DFT results

As measured, AlN (P63mc) has a volume of 10.43 Å³/atom (diffraction). We ran r²SCAN on AlN [P-6m2] and found that its atomic volume is 8.8 Å³ per atom. Measurements on unstrained Ta (Im-3m) find a volume of 18.01 Å³/atom (diffraction). When bcc Ta (+3% biaxial strain in the (110) plane) is calculated with PET-OMat-S (machine-learned potential), the atomic volume is 18.6 Å³ per atom. We ran Stillinger-Weber (force field) on HgZnSSe [P3m1] (-2.4% biaxial strain in the (10-10) plane) and found that its atomic volume is 23.3 Å³ per atom. We ran PBEsol on TaAl [#123] and found that its atomic volume is 16.4 Å³ per atom. In experiments on ZrPtSi (Pnma), the volume is 16.17 Å³/atom (295 K, diffraction). When ZrPtSi [#62] is calculated with PET-OMat-S (machine-learned potential), the atomic volume is 16.5 Å³ per atom. We ran PBE on NiPd₅Ge₂Si [#6] and found that its atomic volume is 14.8 Å³ per atom. We ran rev-vdW-DF2 on PbSi₃C₂Ge₂ [#156] and found that its atomic volume is 16.7 Å³ per atom. When HfTiSi2 [Cmmm] is calculated with PBEsol, the atomic volume is 15.6 Å³ per atom.